DFT-HSE06 run on monoclinic copper germanium sulphide finished: calculated band gap = 1.23 eV; vs experimental value: band gap 1.59 eV (exciton photoluminescence)
r2SCAN+rVV10 run on K6YZr4Se10 in P-1 finished: calculated band gap = 0.22 eV
DFT-HSE06 run on Mg2RhGa in Fm-3m finished: calculated band gap = 0.00 eV
DFT-r2SCAN run on Ni28Pt4Ge30BAs in P1 finished: calculated band gap = 0.00 eV
r2SCAN+rVV10 run on K2MgTiO4 in Pca21 finished: calculated band gap = 4.85 eV
DFT-HSE06 run on HfW2O8 in C2/c finished: calculated band gap = 4.69 eV
DFT-HSE06 run on K3NaRu2O8 in C2/c finished: calculated band gap = 2.59 eV
DFT-r2SCAN run on YHf15Ge16 in Cm finished: calculated band gap = 0.00 eV